Calculated properties

With GGA-PBEsol, we obtain for Mn2GdSi2 (I4/mmm, #139) (under biaxial strain of +1.6% in the (001) plane) an electronic density of states near the Fermi level (within about 0.2 eV) of 0.545 states/eV per atom, a DOS spin polarization near E_F of -15.92 %, a maximum site-projected spin moment of 6.769 μB, a strain energy of 5.548 meV atom⁻¹ and an average in-plane stress (σ_xx + σ_yy)/2 (tensile > 0) of 3.595 GPa.

Calculations on chalcopyrite cadmium silicon arsenide with HSE yield a computed E_g of 1.48 eV. As measured, it has a band gap of 1.55 eV (chalcopyrite, 298 K, direct).

Calculations on GaSc3O (C2/c, #15) with MACE-MPA-0 (machine-learned potential) (remark: without LO-TO splitting) yield a highest phonon wavenumber at q = 0 (without LO–TO splitting) of 430 1/cm.

Calculations on AgH2OCl (Pmma, #51) with DD-r2SCANH yield an optical absorption threshold at 10 per micron of 6.432 eV, a reflectance at 589 nm of 6.723 %, a refractive index at 589 nm of 1.700, an extinction coefficient at 589 nm of 0.000, a refractive index at 193 nm of 2.103 and an extinction coefficient at 193 nm of 0.149.

Calculations on PbSi5 (Fmm2, #42) with r²SCAN yield a mean atomic volume of 24.1 Å³/atom.

Calculations on Mg2YSbO6 (R3) with HSE yield a mean atomic volume of 11.6 Å³/atom.

Calculations on Pb2Ru2LaSr (P4mm, #99) with PET-OMAD-S (machine-learned potential) (remark: without LO-TO splitting) yield a highest phonon wavenumber at q = 0 (without LO–TO splitting) of 172 1/cm.

Calculations on cadmium oxide (CdO) (R3m, #160) with r²SCAN yield an optical absorption threshold at 10 per micron of 1.763 eV, a reflectance at 589 nm of 13.54 %, a refractive index at 589 nm of 1.976, an extinction coefficient at 589 nm of 0.534, a refractive index at 193 nm of 1.683 and an extinction coefficient at 193 nm of 0.590. As measured, CdO (Fm-3m) has a refractive index of 2.49 (at 671 nm, lithium light).